{"formula": "Sr2HfRuO6", "sg": "#123", "xc": "GGA-PBEsol", "remark": "doubtful: it includes the strain energy of another functional's geometry", "formation energy [eV per atom]": -2.67}
{"formula": "CsGaF4", "sg": "#119", "xc": "PET-MAD-S 1.6 (machine-learned potential)", "K0 [GPa]": 20}
{"formula": "Ta2NbWMo2", "sg": "#35", "case": "(100)-plane biaxial strain: +0.5%", "xc": "r²SCAN", "atomic volume [A^3/atom]": 16.8}
{"formula": "TaFe2", "sg": "#227", "case": "same cell size and shape as ZrFe2", "xc": "GGA-PBE", "calculated electronic band gap [eV]": 0.00, "experimental value": "unstrained TaFe2 (P63/mmc): band gap 0 eV (metallic, no gap)"}
{"formula": "AlGaS3", "sg": "#155", "xc": "DFT-LDA", "atomic volume [A^3/atom]": 17.3}
{"formula": "BaSr2P2O8", "sg": "#166", "case": "(0001)-plane biaxial strain: +4.5%", "xc": "GGA-PBE", "strain perpendicular to the (0001) plane [%]": -2.497}
{"formula": "MnInAl", "sg": "#69", "case": "(010) in-plane biaxial strain of -2.4%, no out-of-plane cell relaxation", "xc": "GGA-PBEsol", "magnetic moment per atom [μB/atom]": 0.43}
{"formula": "Ti3Se4", "sg": "C2/m", "case": "+3% shear strain between [001] and [010]", "xc": "r²SCAN", "magnetic moment per atom [μB/atom]": 0.52}
{"formula": "Cs2SnCdCl6", "sg": "#123", "xc": "DFT-LDA", "lowest zone-center optical phonon frequency (negative if imaginary) [cm-1]": 33.16}
{"formula": "rock-salt BaS", "sg": "#225", "case": "uniaxial strain ∥ [110]: +2%", "xc": "GGA-PBE", "calculated electronic band gap [eV]": 2.16, "experimental value": "unstrained BaS (rock salt, Fm-3m): band gap 3.8 eV"}
{"formula": "SmSbTe", "sg": "P4/nmm", "case": "+1% biaxial strain in the (110) plane", "xc": "GGA-PBE", "atomic volume [A^3/atom]": 30.8}
{"formula": "InGaN2", "sg": "#160", "xc": "GGA-PBE", "atomic volume [A^3/atom]": 14.2}
{"formula": "LaLuO3", "sg": "P3m1", "case": "-0.75% biaxial strain in the (0001) plane", "xc": "HSE06@PBE", "calculated electronic band gap [eV]": 6.09, "experimental value": "unstrained LaLuO3 (perovskite, Pnma): optical gap 5.6 eV"}
{"formula": "GeSi7", "sg": "#215", "case": "uniaxial strain ∥ [111]: -2%", "xc": "GLLB-SC", "calculated Eg (direct) [eV]": 0.489}
{"formula": "Ga6P3As2Sb", "sg": "#156", "xc": "GFN1-xTB (tight binding)", "remark": "without LO-TO splitting", "highest Γ-point phonon frequency [cm-1]": 341}
{"formula": "SnZrGe2Se8", "sg": "#25", "case": "2 GPa", "xc": "PBE+D3(BJ)", "distance from selenium to the furthest atom in its first coordination sphere [angstrom]": 2.771, "ΔV/V [%]": -5.109}
{"formula": "hexagonal GeSb4Te7", "sg": "#164", "xc": "DFT-LDA", "remark": "doubtful: the gap is so narrow that the bands may be crossed or inverted", "calculated electronic band gap [eV]": 0.09, "experimental value": "GeSb4Te7 (amorphous): optical gap 0.5 eV (film, optical transmission)"}
{"formula": "SnGeSeS3", "sg": "#1", "case": "uniaxial strain ∥ [001]: -1%", "xc": "GGA-PBEsol", "energy difference ΔE with respect to the unstrained lattice [meV/atom]": 0.262, "uniaxial stress (+ tensile, − compressive) [GPa]": -0.293}
{"formula": "rock-salt CaO", "sg": "Fm-3m", "xc": "DFT-LDA", "atomic volume [A^3/atom]": 13.1, "experimental value": "volume 13.94 Å³/atom (298 K, diffraction)"}
{"formula": "CdSc2S4", "sg": "#82", "xc": "GGA-PBEsol", "electron band mass [m0]": 0.79}
{"formula": "SiGeO4", "sg": "#18", "xc": "SevenNet-0 (machine-learned potential)", "formation energy [eV per atom]": -2.08}
{"formula": "Ag4SbAs", "sg": "P4mm", "case": "+3% uniaxial strain along [100]", "xc": "PET-OMat-S (machine-learned potential)", "energy difference ΔE with respect to the unstrained lattice [meV/atom]": 2.378, "uniaxial stress (+ tensile, − compressive) [GPa]": 1.318}
{"formula": "NbCoSi", "sg": "P-62m", "xc": "GGA-PBEsol", "mass density [g/cm3]": 7.604, "mean NN distance [angstrom]": 2.423, "a [angstrom]": 6.134, "c [angstrom]": 3.618, "avg. NN distance at the Nb site (15 neighbors) [angstrom]": 2.842}
{"formula": "CrB", "sg": "#63", "case": "(001)-plane biaxial strain: +0.8%", "xc": "GGA-PBEsol", "atomic volume [A^3/atom]": 8.2, "experimental value": "unstrained CrB (Cmcm): volume 8.55 Å³/atom (diffraction)"}
{"formula": "MnFePtNi", "sg": "#25", "xc": "RPBE", "remark": "doubtful", "magnetic moment per atom [μB/atom]": 0.00}
{"formula": "Ge2O3", "sg": "#63", "xc": "GGA-PBE", "electron band mass [m0]": 0.83}
{"formula": "SrPbO2", "sg": "#28", "xc": "GGA-PBEsol", "remark": "without LO-TO splitting", "highest Γ-point phonon frequency [cm-1]": 327}
{"formula": "NbSi", "sg": "Cmmm", "xc": "GGA-PBE", "K0 [GPa]": 166}
{"formula": "MgZrBi2", "sg": "#166", "xc": "GGA-PBE", "formation energy [eV per atom]": -0.14}
{"formula": "PbSb2Te4", "case": "two-dimensional crystal", "xc": "GGA-PBEsol", "conduction band minimum below the vacuum level [eV]": 4.34}
{"formula": "VTaO4", "sg": "Cmmm", "xc": "MS2", "magnetic moment per atom [μB/atom]": 0.33}
{"formula": "hexagonal CdSe", "xc": "PET-OMat-S (machine-learned potential)", "Hill-averaged shear modulus GH [GPa]": 15.83, "polycrystalline Young's modulus (Hill) [GPa]": 42.53, "elastic stiffness c11 [GPa]": 67.70, "elastic stiffness c12 [GPa]": 37.60, "elastic stiffness c13 [GPa]": 30.32, "elastic stiffness c33 [GPa]": 74.54, "experimental value": "shear modulus 15.3 GPa, Young's modulus 42 GPa, C11 70.46 GPa (hexagonal, single crystal, 298 K), C12 45.2 GPa (hexagonal, point group 6mm, single crystal), C13 39.4 GPa, C33 83.55 GPa (hexagonal, single crystal, 298 K)"}